Volume: theory against experiment

δ-LiV2O5
- calculated, PBE0: 12.58 Å³/atom
- calculated, AM05: 12.61 Å³/atom
- calculated, LDA: 11.8 Å³/atom
- calculated, MACE-MPA-0 (machine-learned potential): 13.33 Å³/atom
- calculated, r2SCAN: 12.42 Å³/atom
- calculated, HSE06+D3: 12.09 Å³/atom
- experiment: 12.53 Å³/atom (diffraction)

Pd13Tl9 (P-3m1)
- calculated, r2SCAN: 18.45 Å³/atom
- experiment: 17.76 Å³/atom (diffraction)

Ho4FeGa12 (Im-3m)
- calculated, r2SCAN: 18.07 Å³/atom
- experiment: 18.11 Å³/atom (298 K, diffraction)

C21H12OS2 (P2/c)
- calculated, BEEF-vdW: 11.82 Å³/atom
- calculated, HSE06+D3(BJ): 10.45 Å³/atom
- calculated, rVV10: 10.28 Å³/atom
- calculated, r²SCAN+rVV10: 10.15 Å³/atom
- calculated, r²SCAN+D3(BJ): 10.24 Å³/atom
- experiment: 10.89 Å³/atom (293 K, diffraction)

CaAl2O4 (P21/c)
- calculated, PBEsol: 12.43 Å³/atom
- calculated, r2SCAN: 12.48 Å³/atom
- calculated, HSE06: 12.58 Å³/atom
- calculated, HSEsol: 12.24 Å³/atom
- calculated, r²SCANh: 12.41 Å³/atom
- calculated, SCAN: 12.38 Å³/atom
- calculated, r²SCAN+rVV10: 12.34 Å³/atom
- experiment: 12.76 Å³/atom (diffraction)

C20H18N4O4 (P-1)
- calculated, r²SCAN+rVV10: 8.92 Å³/atom
- experiment: 9.52 Å³/atom (296 K, diffraction)

C8H12Cl4FeN6 (P-1)
- calculated, r²SCAN+rVV10: 10.49 Å³/atom
- experiment: 10.74 Å³/atom (150 K, diffraction)

K6MnSe4 (P63mc)
- calculated, r²SCAN+rVV10: 32.13 Å³/atom
- experiment: 32.69 Å³/atom (diffraction)